Task: estimate the r²SCAN result for ZrPd2In2 (Pmmn, No. 59).
Answer: cell volume per atom 20.2 Å³ per atom

Task: estimate the r²SCAN result for La2TaRh3Ge4 (P-4m2).
Answer: cell volume per atom 19.2 Å³ per atom

Task: estimate the r²SCAN result for CsP3O8 (P-3, No. 147).
Answer: cell volume per atom 13.8 Å³ per atom

Task: estimate the r²SCAN result for MgNiSi3 (Cmmm, No. 65).
Answer: cell volume per atom 15.3 Å³ per atom

Q: What does r2SCAN+rVV10 give for AgCdTeBr (R3m, No. 160)?
A: The cell volume per atom is 32.5 Å³ per atom.

Q: What does r²SCAN give for Ni2Pd (Immm, No. 71)?
A: The cell volume per atom is 12.2 Å³ per atom.

Q: What does r²SCAN give for Ta6NbMo2 (C2/m, No. 12)?
A: The cell volume per atom is 17.5 Å³ per atom.

Q: What does r²SCAN give for Sc3Zn2In3 (P-62m)?
A: The cell volume per atom is 20.5 Å³ per atom.

Q: What does r²SCAN give for Cu3Au3Al2 (Immm, No. 71)?
A: The cell volume per atom is 14.7 Å³ per atom.

Task: estimate the r2SCAN+U+rVV10 result for TlIn2CrBr6 (P21/c, No. 14).
Answer: cell volume per atom 30.7 Å³ per atom

Task: estimate the r²SCAN result for Ca2AgIn (P4/mmm, No. 123).
Answer: cell volume per atom 26.8 Å³ per atom

Task: estimate the r2SCAN+rVV10 result for Tl2HgTcCl8 (P-1).
Answer: cell volume per atom 28.3 Å³ per atom

As measured, K2Sb(SO4)F3 (P212121) has a volume of 16.38 Å³/atom (diffraction).
Task: estimate the r²SCAN result for K2Sb(SO4)F3 (P212121, No. 19).
Answer: cell volume per atom 16.3 Å³ per atom

Q: What does r2SCAN+rVV10 give for Sc6Bi5Sb (C2/m, No. 12)?
A: The cell volume per atom is 26.5 Å³ per atom.

Q: What does r²SCAN give for Zr4IrCu3 (R-3m, No. 166)?
A: The cell volume per atom is 17.4 Å³ per atom.

Task: estimate the r²SCAN result for FeSbTe (P21/c, No. 14).
Answer: cell volume per atom 20.5 Å³ per atom